Calculated properties

| compound | space group | system | lab value | functional | average volume per atom [A^3/atom] |
|---|---|---|---|---|---|
| Ge2HBr·2H2O | Cm | - | - | r2SCAN+rVV10 | 14.0 |
| Hg$_2$SnF$_3$ | R$\bar{3}$m | - | - | r2SCAN+rVV10 | 17.5 |
| LiNi2FeO4 | Cmmm | - | - | r2SCAN+U | 9.1 |
| Dy$_2$O$_2$Te | I4/mmm | - | volume 19.09 Å³/atom (diffraction) | DFT (r2SCAN) | 19.1 |
| YHSe | P$\bar{6}$m2 | - | - | hybrid DFT (HSE06) | 16.5 |
| CsInSi$_2$S$_6$ | I4/mcm | - | - | r2SCAN+rVV10 | 30.2 |
| NaHSe | R$\bar{3}$m | - | - | r2SCAN+rVV10 | 18.8 |
| Pt2HfGa | I4/mmm | - | - | DFT (r2SCAN) | 16.6 |
| SrP$_2$ | P2$_1$/c | - | - | DFT (r2SCAN) | 24.5 |
| AuSbI$_3$Br | P2$_1$ | - | - | DFT (r2SCAN) | 40.9 |
| Na$_2$TlAuO$_2$ | Pnnm | - | - | DFT (r2SCAN) | 17.3 |
| AgGa | Pnma | - | AgGa (Pm-3m): volume 15.94 Å³/atom (diffraction) | DFT (r2SCAN) | 17.4 |
| Lu$_3$ZnC | Pm$\bar{3}$m | - | - | DFT (PBEsol) | 20.4 |
| ThCr2Si2-type BaPd2As2 | I4/mmm | - | - | r2SCAN+rVV10 | 20.9 |
| CsZnCl$_3$ | Immm | - | - | DFT (r2SCAN) | 32.3 |
| Th2PaPd5 | #38 | - | - | DFT (r2SCAN) | 21.3 |
| ThIr3P | I4mm | - | - | DFT (r2SCAN) | 17.3 |
| ZnGeSbP | Pna2$_1$ | - | - | r2SCAN+rVV10 | 23.6 |
| NaFeSe$_2$ | I$\bar{4}$2d | - | - | r2SCAN+rVV10 | 25.8 |
| Nb3B4 | Immm | - | volume 10.97 Å³/atom (diffraction) | DFT (r2SCAN) | 10.5 |
| In$_4$SiO$_4$ | I4$_1$/a | - | - | DFT (r2SCAN) | 18.7 |
| Mo$_5$SiP$_2$ | Fmmm | treated as non-magnetic | - | DFT (r2SCAN) | 13.9 |
| PdSbSe | P213 | - | volume 21.08 Å³/atom (diffraction) | DFT (r2SCAN) | 21.7 |
| NaMgAl(CN2)F4 | Pnma | - | - | DFT (r2SCAN) | 11.5 |